DFT results

## ZrCo2Zn (I4/mmm), on the lattice of VCo2Zn
r2SCAN results
net moment: 0.00 μB/atom

## manganese ditelluride (No. 194)
LDA results
remark: not the ground state
net moment: 0.97 μB/atom

## Al3 Hf2 Mn1 Ti1 (No. 183)
LDA results
net moment: 0.00 μB/atom

## As1 Co4 La2 Sb3 (No. 38)
WC results
net moment: 0.35 μB/atom

## Mo1 O10 V2 W1 (No. 81)
PBEsol results
remark: not the ground state
net moment: 0.14 μB/atom

## MnFe2CuN (P4/mmm)
r2SCAN results
net moment: 1.76 μB/atom

## quaternary Heusler MnCoNiSn (F-43m), +0.5% biaxial strain in the (001) plane
LDA results
net moment: 1.17 μB/atom
expt.: unstrained MnCoNiSn (F-43m): saturation moment per atom = 1.2 μB (5 K, magnetisation isotherm to 50 kOe)

## Cs1 Nd1 S2 (No. 194), +1.5% (0001) biaxial strain
r2SCAN results
net moment: 0.75 μB/atom

## Bi1 Ni2 (No. 227)
PBEsol+SOC results
net moment: 0.23 μB/atom

## MnPd2In (Fm-3m), at 5 GPa
HSE06 results
net moment: 1.16 μB/atom

## C1 Ca1 Ni1 (No. 131), keeping the CaNiN lattice
HSE12s results
net moment: 0.06 μB/atom

## MnRh2Al3 (P4/mmm), -0.75% biaxial strain in the (001) plane
HISS results
net moment: 0.53 μB/atom

## Ag1 In1 Mn1 S3 (No. 1), +2% (001) biaxial strain
N12 results
net moment: 0.00 μB/atom

## Ba1 Ni2 O6 Sr1 (No. 225)
TM results
remark: doubtful
net moment: 0.20 μB/atom

## Ni2 Pt7 (No. 162), P = 5 GPa
r2SCAN+rVV10 results
net moment: 0.44 μB/atom

## Cl2 Fe2 O1 S2 Sr2 (No. 139)
PBEsol+SOC results
net moment: 0.89 μB/atom

## NiPtAl2 (I-4m2), on the lattice of NiCuAl2
r2SCAN results
net moment: 0.00 μB/atom

## B2 Co1 Mn3 (No. 42)
optB86b-vdW results
net moment: 0.53 μB/atom

## gadolinium niobate (No. 141)
HSE06 results
net moment: 1.17 μB/atom

## Mn2 O1 Se1 (No. 43)
r2SCAN50 results
net moment: 0.00 μB/atom

## Co1 Ga1 Mn2 (No. 99)
SCAN results
net moment: 1.96 μB/atom
expt.: Co1 Ga1 Mn2 (F-43m): saturation moment per atom = 0.495 μB (polycrystal, 5 K, SQUID)

## Ni1 Pt1 Rh10 (No. 139)
PBEsol results
net moment: 0.07 μB/atom

## Ag1 Cr1 Te4 (No. 10)
optPBE-vdW results
remark: not the ground state
net moment: 0.45 μB/atom

## O4 V2 Zr1 (No. 74)
HSE06 results
net moment: 0.00 μB/atom